* cubic Sr2PdWO6 [No. 225]: r2SCAN meta-GGA formation energy per atom -2.3 eV per atom
* B20 MnSi [P213], -0.5% biaxial strain in the (001) plane: GGA-PBEsol density of states within about 0.2 eV of the Fermi energy 0.682 states/eV per atom, electron spin polarization in an energy window around EF -36.25 %, maximum site-projected spin moment 0.909 μB, E_strain 0.917 meV/atom, ⟨σ∥⟩ (tension positive) -2.416 GPa; vs measured: unstrained MnSi (P213): ordered moment 0.4 μB (for Mn, roughly, in the limit of 0 K)
* rhombohedral double perovskite Ba2BiTaO6: GGA-PBE calculated smallest valence-to-conduction band gap at the same k-point 2.661 eV; vs measured: Ba2BiTaO6 (R-3): band gap 3.2 eV (film, 40 nm, optical absorption)
* tetragonal Sr3Ti2SnO9 [No. 123], under biaxial strain of +4.5% in the (001) plane, other dimensions fixed: GGA-PBE ⟨dNN⟩ 2.193 Å, minimum first-shell distance around Sn 2.093 Å, largest Sn–ligand distance in the first coordination shell 2.098 Å